We ran PBEsol on CuPt4Ni4 (I4/mmm, #139) and found that its DOS near EF (about ±0.4 eV) is 1.445 states/eV per atom, its DOS spin polarization near EF is -43.46 %, its highest spin magnetic moment among all atomic sites is 0.705 Bohr magnetons and its alloy formation enthalpy from the I4/mmm parent compounds Ni8Cu and Pt8Cu is -12.99 meV per atom. We ran HSE06 on the (11-20) surface of V4InAlC2 (P-6m2) (7.3 Å film) and found that its DOS near EF (about ±0.2 eV) is 0.359 states/eV per atom. We ran AM05 on ordered FeGa0.5Al0.5 (Fm-3m, #225) and found that its DOS near EF (about ±0.4 eV) is 1.144 states/eV per atom, its DOS spin polarization near EF is -55.05 % and its highest spin magnetic moment among all atomic sites is 0.681 Bohr magnetons. When VNi2Te3 (P21/m) is calculated with r²SCAN+D3(BJ), the average layer spacing d_avg is 6.717 Å. When an Ag-on-In substitution in Sn3In (I4/mmm, #139) (1 in 9) is calculated with r2SCAN, the DOS near EF (about ±0.4 eV) is 0.492 states/eV per atom. When the (0 1 0) facet of Ir5Mo (C2/m, #12) (3.8 Å film) is calculated with HSE12+SOC (remark: doubtful: it includes the strain energy of another functional's geometry), the surface formation energy is 3.38 J/m². We ran r2SCAN on the (1 0 0) facet of ordered Ge0.8Si0.2 (C2/m, #12) (5.7 Å film, hydrogen-capped) and found that its slab thickness between the outermost non-H nuclei is 4.572 Å and its minimum interatomic distance excluding H atoms is 2.345 Å. When the (1 0 0) facet of InZr2Mg (I4/mmm, #139) (10.9 Å film) is calculated with r²SCAN-L (remark: doubtful: it includes the strain energy of another functional's geometry), the surface formation energy is 1.39 J/m². When a neutral Mo interstitial in Ta3MoS7Se (R3m) (36-atom cell, from the pure elements) is calculated with OFR2 (remark: doubtful: it includes the strain energy of another functional's geometry), the E_f is 1.32 eV. We ran PBEsol on the (1 1 0) facet of CuTiZr2 (P4/mmm, #123) (6.5 Å film) and found that its work function φ is 3.89 eV. When Cd substituting for In (6-fold site) in Ba2In2O5 (Pmm2) (12.5% Cd) is calculated with HSE06 (remark: doubtful: the k-mesh, or the interpolation on it, may be too coarse), the calculated maximum bandgap in the neighbourhood of the Fermi energy is 1.110 eV, the cell spin magnetic moment is 0.500 Bohr magnetons and the highest spin magnetic moment among all atomic sites is 0.101 Bohr magnetons. Experimentally, Ba2In2O5 (Ima2) has an optical gap of 2.94 eV (at an unstated temperature, by diffuse reflectance spectroscopy, on a polycrystal). When Mo at a substitutional site (site 3 of 3) in open-framework elemental silicon (Si24) (1 in 36) is calculated with WC, the cell spin magnetic moment is 2 Bohr magnetons and the highest spin magnetic moment among all atomic sites is 1.390 Bohr magnetons. When the (0 1 0) facet of In5Ag (Cmmm, #65) (6.5 Å film) is calculated with PBEsol, the surface formation energy is 0.46 J/m². We ran GAM on ordered Hg0.2Zn0.2Cd0.6S0.2Te0.8 (P1, #1) and found that its volume per atom is 34.5 A^3/atom. When the (100) surface of Hf2Nb3TiC6 (C2/m) (9.5 Å film) is calculated with PET-OMat-S (machine-learned potential), the surface formation energy is 3.12 J/m². We ran LDA on the (1 1 0) facet of LiCsSeO4 (F-43m, #216) (14.4 Å film) and found that its E_vac − E_VBM is 6.75 eV. When a P-on-N substitution (next to 6 Y) in ScYN2 (P-3m1, #164) (1 in 24) is calculated with MACE-MPA-0+D3(BJ) (machine-learned potential), the energy of substitution is 3.23 eV. We ran HISS on Ge3PO4F3 (P1, #1) and found that its bulk elastic modulus is 10 GPa. We ran PBEsol on Mg substituting for Bi (site 2 of 2) in Pd3Bi (Pmma) (1 in 8) and found that its DOS near EF (about ±0.4 eV) is 0.533 states/eV per atom. When CoLaBC (P4/nmm, #129) is calculated with PBEsol, the elastic constant C13 is 95.42 GPa, the elastic constant C33 is 216.5 GPa, the elastic constant C44 is 41.86 GPa, the highest spin magnetic moment among all atomic sites is 0.370 Bohr magnetons, the Poisson's ratio (Hill) is 0.331 and the polycrystalline longitudinal sound velocity is 5.498 km/s. When the (0 1 0) facet of Cu5Ag (Cmmm, #65) (10.9 Å film) is calculated with BEEF-vdW (remark: doubtful), the DOS near EF (about ±0.2 eV) is 0.265 states/eV per atom. We ran r2SCAN on a neutral Pd vacancy (next to 8 Pd and 4 Ta) in TaPd7 (C2/m) (32-atom cell) and found that its DOS near EF (about ±0.4 eV) is 0.510 states/eV per atom. We ran r²SCAN+D3(BJ) on an Al-on-Pd substitution in pyrite-type palladium dinitride (1 in 16) (remark: doubtful) and found that its energy of substitution is -1.80 eV. We ran r2SCAN on an I-on-Te substitution (site 3 of 4) in Mo3TiTe8 (Pmm2, #25) (1 in 16) (remark: doubtful: it includes the strain energy of another functional's geometry) and found that its energy of substitution is -0.46 eV.